Computed values

Mg2In3Bi2 (space group C2/m, No. 12)
functional: r2SCAN+rVV10
computed E_g (with SOC): 0.00 eV

SnIrS3 (space group P21/m, No. 11)
functional: r2SCAN+rVV10
computed E_g (with SOC): 0.00 eV

YScAu2Si2 (space group P3m1, No. 156)
functional: HSE06
computed E_g (with SOC): 0.00 eV

FeCuSb2 (space group P-3m1)
functional: r2SCAN
computed E_g (with SOC): 0.00 eV

BaAgBi (space group P63/mmc, No. 194)
functional: HSE06
computed E_g (with SOC): 0.00 eV

shandite-type Ni3Sn2S2
functional: HSE06
computed E_g (with SOC): 0.00 eV
expt.: band gap = 0 eV (metallic, no gap)

Na4Y3ScS8 (space group R-3m, No. 166)
functional: HSE06
computed E_g (with SOC): 3.01 eV

Y5IrAu4 (space group P4/mmm)
functional: r2SCAN
computed E_g (with SOC): 0.00 eV